At the DFT-PBEsol level, Nb3Ni5Sb5 (C2, no. 5) shows a V/N of 19.2 Å³/atom.
At the DFT-r2SCAN level, RhAu2Zn3 (P4/mmm, no. 123) shows a V/N of 14.8 Å³/atom.
At the PET-OMAD-S+D3(BJ) (machine-learned potential) level, Li4ZnN2 (R-3m, no. 166) shows a V/N of 9.6 Å³/atom.
According to DFT-HSE06, LaY3Cu4S4Te4 (P1) has a V/N of 22.2 Å³/atom.
At the DFT-PBEsol level, Cu2Al3 (Fmmm, no. 69) shows a V/N of 13.8 Å³/atom.
At the PET-MAD-S 1.6 (machine-learned potential) level, Pd5SnAs2 (Immm, no. 71) shows a V/N of 17.0 Å³/atom.
According to DFT-PBEsol, strontium triarsenide (C2/m, no. 12) has a V/N of 24.3 Å³/atom.
At the DFT-r2SCAN level, Mo2CoNi (I4/mmm, no. 139) shows a V/N of 13.0 Å³/atom.
At the PET-OMat-S (machine-learned potential) level, rock-salt lanthanum nitride (Fm-3m, no. 225) shows a V/N of 18.7 Å³/atom. As measured, LaN (Fm-3m) has a volume of 18.50 Å³/atom (diffraction).
At the SevenNet-0 (machine-learned potential) level, MgSbSe2Br (C2/m, no. 12) shows a V/N of 28.2 Å³/atom.
At the DFT-PBEsol level, Li2CaAg2P2 (R-3m) shows a V/N of 16.8 Å³/atom.
According to DFT-HSE06, Ir2CoNiRh2Al8 (Imm2, no. 44) has a V/N of 14.1 Å³/atom.
At the r²SCAN+SOC level, thorium tetrachloride (I4_1/a, no. 88) shows a V/N of 27.3 Å³/atom. As measured, ThCl4 (I41/amd) has a volume of 26.88 Å³/atom (diffraction).
At the HISS+SOC level, Ti3Nb3GeSi2 (P-62m, no. 189) shows a V/N of 15.7 Å³/atom.
According to DFT-r2SCAN, Cs2BiF6 (Fm-3m, no. 225) has a V/N of 22.4 Å³/atom.
According to PET-OMat-S (machine-learned potential), PbCaTe2 (P4/mmm, no. 123) has a V/N of 34.2 Å³/atom.
According to DFT-r2SCAN, La2Ir6Zn (P-3m1) has a V/N of 18.5 Å³/atom.
At the DFT-PBEsol level, MnFe3Pt4Ni5 (Cm, no. 8) shows a V/N of 12.4 Å³/atom.
At the r²SCAN+rVV10 level, SiS (C2/m) shows a V/N of 23.8 Å³/atom.
At the DFT-r2SCAN level, Ru2Pt2NiAl5 (P4/mmm, no. 123) shows a V/N of 13.4 Å³/atom.
At the DFT-r2SCAN level, Cu3Ru3Ir2 (P-3m1, no. 164) shows a V/N of 13.2 Å³/atom.
At the SevenNet-0+D3(BJ) (machine-learned potential) level, Zr4Se3S (C2, no. 5) shows a V/N of 19.2 Å³/atom.
At the SevenNet-0 (machine-learned potential) level, In4Bi2SeS7 (Cm) shows a V/N of 27.2 Å³/atom.
According to PET-OMat-S (machine-learned potential), LiGaSSe (Cc, no. 9) has a V/N of 22.2 Å³/atom.
According to r²SCAN+D3(BJ), copper(I) telluride (Cmcm, no. 63) has a V/N of 19.1 Å³/atom.
At the DFT-PBEsol level, Cs2IrClBr5 (I4mm, no. 107) shows a V/N of 32.0 Å³/atom.
According to DFT-r2SCAN, CsRbS2 (Imm2, no. 44) has a V/N of 40.5 Å³/atom.
At the DFT-PBEsol level, Pd2Si5GeP4 (P1) shows a V/N of 17.1 Å³/atom.
At the MACE-MPA-0 (machine-learned potential) level, Pb2CdSnTe4 (R3m, no. 160) shows a V/N of 33.0 Å³/atom.
According to PET-MAD-S 1.6+D3(BJ) (machine-learned potential), Fr3KCl4 (Cmmm, no. 65) has a V/N of 40.9 Å³/atom.
According to PET-OMat-S (machine-learned potential), Ti6Nb3FeCo2 (Cmmm, no. 65) has a V/N of 15.4 Å³/atom.
At the DFT-r2SCAN level, Fe2RuB3 (R32, no. 155) shows a V/N of 8.8 Å³/atom.